Calculated properties

Calculations on hexagonal intermetallic BaAuBi (P63/mmc) with DFT-r2SCAN yield an elastic modulus C44 of 20.93 GPa, a polycrystalline Poisson's ratio ν (Hill average) of 0.268, a polycrystalline P-wave velocity of 2.893 km/s, a shear sound speed (polycrystalline) of 1.630 km/s and an elastic-constant Debye temperature T_D of 168.2 K. Calculations on trigonal ordered InP0.25As0.375Sb0.375 (P3m1) with MACE-MPA-0 (machine-learned potential) yield a G_H of 19.62 GPa, a Young's modulus (Voigt–Reuss–Hill average) of 51.82 GPa, an elastic modulus C11 of 73.88 GPa, an elastic modulus C12 of 38.99 GPa, an elastic modulus C13 of 29.33 GPa and an elastic modulus C33 of 90.53 GPa. With DFT-HSE06, we obtain for monoclinic sodium copper tungsten oxide Na2Cu2WO6 (C2/m) a calculated lowest direct bandgap of 3.742 eV and a largest single-site spin moment (m_max) of 0.718 Bohr magnetons. With DFT-PBE, we obtain for orthorhombic neodymium chromium sulfide NdCrS3 (Pnma) a volume of 19.0 Å^3/atom. With optB86b-vdW, we obtain for tetragonal ordered Sr0.5Ca0.5HfO3 (I-42m) an average electron effective mass of 0.81 m_e. With HSE03, we obtain for tetragonal cadmium tin magnesium oxide Cd2SnMgO4 (P4mm) (at p = 7.5 GPa) a calculated lowest direct bandgap of 1.820 eV. With DFT-PBE, we obtain for hexagonal sodium tin phosphide NaSnP (P63mc) ((10-10) in-plane biaxial strain of +1%) a calculated bandgap of 0.55 eV. In the lab, unstrained NaSnP (P63mc) shows an optical gap of 0.95 eV (from a Tauc plot for an indirect gap, at an unstated temperature, by diffuse reflectance). With DFT-PBEsol, we obtain for Al5InWO12 (P1) (+1% biaxial strain in the (001) plane, other dimensions held) an average electron effective mass of 2.81 m_e. With vdW-DF, we obtain for Al2SeS (P-6m2) (-2.25% biaxial strain in the (0001) plane) a volume of 24.7 Å^3/atom. With DFT-PBE, we obtain for trigonal VSiC2 (P3m1) ((10-10)-layered antiferromagnetic order) a D_calc of 3.849 g cm⁻³ and a mean distance to the closest neighbouring atom of 1.914 angstrom. With PET-MAD-S 1.6 (machine-learned potential), we obtain for trigonal scandium indium gallium nitride ScInGaN3 (P3m1) (remark: without LO-TO splitting) a highest phonon wavenumber at q = 0 (without LO–TO splitting) of 681 cm-1. Calculations on cubic hafnium tantalum carbide HfTa3C4 (Pm-3m) (at p = 5 GPa) with RPBE yield a volume of 11.5 Å^3/atom. With optB88-vdW, we obtain for orthorhombic titanium tungsten arsenide TiWAs2 (Imm2) ((010) in-plane biaxial strain of +0.5%) a calculated bandgap of 0.00 eV. With AM05, we obtain for HfWN (Cm) (remark: doubtful: it includes the strain energy of another functional's geometry) an enthalpy of formation of -0.84 eV atom⁻¹. Calculations on monoclinic molybdenum manganese nitride Mo3MnN4 (P2/m) with LAK (remark: doubtful) yield a net magnetic moment μ of 0.34 μB per atom. With PW91, we obtain for Pt3Cd7 (Im-3m) (on the lattice of Pt3In7) a D(E) averaged from about 0.4 eV below to about 0.4 eV above E_F of 0.386 states/eV per atom. Calculations on orthorhombic intermetallic Ti2NbMo3 (Cmmm) ((001) in-plane biaxial strain of -2.4%) with DFT-PBEsol yield a volume of 15.4 Å^3/atom. With DFT-PBE, we obtain for B1 GaN a ΔE relative to the WZ phase of 477.4 meV atom⁻¹. With PET-OMAD-S (machine-learned potential), we obtain for cubic ordered AlSb0.75P0.25 (P-43m) a B_0 of 57 GPa. Calculations on orthorhombic ordered Ge0.5Si0.5SbCl (Pmm2) with optB86b-vdW yield a calculated bandgap of 0.00 eV. Calculations on rhombohedral Pb3Si3N8 (R3) with DFT-PBE yield a calculated lowest direct bandgap of 0.391 eV. Calculations on cubic scandium osmium oxide Sc2Os2O7 (Fd-3m) with DFT-r2SCAN yield a D_calc of 7.953 g cm⁻³, a mean distance to the closest neighbouring atom of 2.043 angstrom, a lattice constant a of 9.908 angstrom and an average Sc-site bond length (2 nearest neighbors) of 2.145 angstrom. Calculations on monoclinic ordered Zr0.5Ti0.5O2 (P21/m) (at p = 5 GPa) with DFT-PBEsol yield a calculated bandgap of 2.94 eV. When Zr0.5Ti0.5O2 (alloy, Pbcn) at ambient pressure is measured, the band gap is 3.65 eV (diffuse reflectance at room temperature). With PET-OMat-S (machine-learned potential), we obtain for cubic ordered Mg0.5Cd0.5Ag (Fm-3m) a volume of 19.0 Å^3/atom. As measured, Mg0.5Cd0.5Ag (Fm-3m) has a volume of 18.29 Å³/atom (diffraction). Calculations on cubic ScB12 ((110) in-plane biaxial strain of -1.5%) with LAK yield a volume of 7.6 Å^3/atom. Measurements on unstrained ScB12 (Fm-3m) find a volume of 7.80 Å³/atom (diffraction). Calculations on rhombohedral Zn3GeO4 (R3m) (+1.5% biaxial strain parallel to (0001), zero out-of-plane strain) with r2SCAN+rVV10 yield a mean distance to the closest neighbouring atom of 1.980 angstrom, a shortest bond length from Ge to its first coordination sphere of 1.955 angstrom and a d_max from Ge to its first coordination shell of 1.997 angstrom. Calculations on orthorhombic niobium sulfide Nb2S5 (Pbam) with DFT-r2SCAN yield an average electron effective mass of 0.48 m_e. Calculations on trigonal scandium indium gallium oxide ScInGa2O6 (P3m1) with HSEsol yield a calculated lowest direct bandgap of 3.548 eV. Calculations on AgAsO2 (C2/m) with SevenNet-0 (machine-learned potential) yield a volume of 17.4 Å^3/atom. With DFT-PBEsol, we obtain for Hf2Ti3N5 (I4/mmm) (+0.75% uniaxial strain along [100]) a volume of 10.3 Å^3/atom. Calculations on cubic intermetallic Li2AuBi (F-43m) with AM05 yield a D(E) averaged from about 0.2 eV below to about 0.2 eV above E_F of 0.121 states/eV per atom. Calculations on trigonal ordered In0.5Ga0.25Al0.25N (P3m1) ((0001) in-plane biaxial strain of -0.5%) with PET-MAD-S 1.6 (machine-learned potential) yield an E(ε) − E(0) of 0.679 meV atom⁻¹ and an avg. in-plane stress (+ = tension) of -1.664 GPa.